DFT results

orthorhombic Ag2AuCu5 [#38] by GGA-PBEsol => volume 13 Å³ per atom
monoclinic GeSi5 [#13], +3% biaxial strain in the (001) plane by TPSSh => calculated band gap 0.6 eV
rhombohedral In2Al3AsP4 [#160], -0.8% biaxial strain in the (0001) plane by SCAN+rVV10 => calculated smallest direct gap 1.498 eV
15R-SiC [#160] by LDA => hole mass (harmonic mean over directions) 0.635 m_e [experiment: SiC (4H, P63mc): hole mass = 1 m_e (300 K)]
Cs3H2F [Immm] by PET-MAD-S 1.6 (machine-learned potential) => shear modulus (Hill average) 7.81 GPa, Young's modulus (Hill average) 19.37 GPa, energy relative to the Cmcm structure -1.04 meV/atom, Poisson's ratio (Hill average) 0.239, longitudinal speed of sound in a polycrystal 2.429 km/s, transverse speed of sound in a polycrystal 1.422 km/s
ZrTaPt8 [Cmmm] by r2SCAN-L (remark: doubtful: it includes the strain energy of another functional's geometry) => energy of formation -0.4 eV per atom
hexagonal Pd2Sn3 [#194] by rev-vdW-DF2 => density of states within about 0.2 eV of the Fermi level 0.380 states/eV per atom
triclinic C8H12O4 [#2], at 4 GPa by HSE06+D3(BJ) => calculated smallest direct gap 4.956 eV, hole mass (harmonic mean over directions) 1.931 m_e
Ru6Al5Pb [Cmmm] by GGA-PBEsol => density of states within about 0.4 eV of the Fermi level 0.737 states/eV per atom
tetragonal Cs2TaOI5 [#107] by GGA-PBEsol => energy of formation -1.5 eV per atom
beta-Y2NCl3, +2.4% uniaxial strain along [010] by HSE => calculated smallest direct gap 3.792 eV
tetragonal HfTaCoSi2 [#119] by LDA (remark: doubtful; without LO-TO splitting) => top optical phonon 532 cm⁻¹
monoclinic ordered GaP0.5As0.5 [#8], +1% biaxial strain in the (010) plane by LDA => volume 21 Å³ per atom
orthorhombic SrCa2MoN4 [#31] by r²SCAN => volume 17 Å³ per atom
Ta4N5 [I4/m], -1% biaxial strain in the (100) plane by PET-OMAD-S (machine-learned potential) => energy relative to the unstrained cell 4.759 meV/atom, mean in-plane stress, positive in tension -7.012 GPa
tetragonal Sc2GaAlN4 [#99] by PET-OMat-S (machine-learned potential) => energy of formation -1.2 eV per atom
NaCl-type HgO, at 12 GPa by r²SCAN => calculated band gap 0.0 eV [experiment: HgO (Pnma) at ambient pressure: band gap = 1.9 eV (powder)]
tetragonal Na2GeMoN4 [#82] by RPA@r2SCAN => energy of formation -0.3 eV per atom
monoclinic Pb6S5Se [#12], -1.6% uniaxial strain along [100] by HSE => calculated smallest direct gap 0.847 eV, energy relative to the unstrained cell 1.478 meV/atom, uniaxial stress, positive in tension -1.046 GPa
orthorhombic Hg5ZnSe5Te [#25] by PBEsol+D3 => volume 29 Å³ per atom
hexagonal Mg4IrNiIn2 [#187] by GGA-PBEsol => lowest optical phonon at the zone centre (negative if imaginary) 65.49 cm⁻¹
tetragonal LuPt2Ge2 [#139] by PET-OMat-S (machine-learned potential) => volume 19 Å³ per atom
rhombohedral Ge6H12N3OP [#160] by r2SCAN+D3(BJ) => energy of formation 0.0 eV per atom
monoclinic ordered Hf0.5Ti0.5Au [#12], +3.6% uniaxial strain along [100], other dimensions held by r²SCAN => net moment 0.4 μB per atom
rhombohedral Zn3InAlSe6 [#146], +3% biaxial strain in the (0001) plane by LDA => mean electron mass 0.11 electron masses
orthorhombic MgRuIn [#38] by GGA-PBEsol => bulk modulus 118 GPa
Zr6CAs [R-3] by GGA-PBEsol => calculated band gap 0.0 eV
cubic Hf2Rh6C [#225] by PET-OMat-S (machine-learned potential) => volume 14 Å³ per atom
RhAgNiAl5 [P3m1] by optB88-vdW => calculated band gap 0.0 eV
rhombohedral Ru3PtAl4 [#166] by SCAN => density of states within about 0.2 eV of the Fermi level 0.306 states/eV per atom
FeCo2Ge4 [C2/m], +2.4% biaxial strain in the (001) plane by PBEsol+DMFT => largest lasting moment of a d shell in the paramagnet 0.415 μB, largest instantaneous moment of a d shell 1.690 μB, mass enhancement of the quasiparticles 1.599
rhombohedral Li2SiWO6 [#148], R-3 order with 0% unlike pairs by r²SCAN (remark: doubtful) => lattice constant c 28.59 Å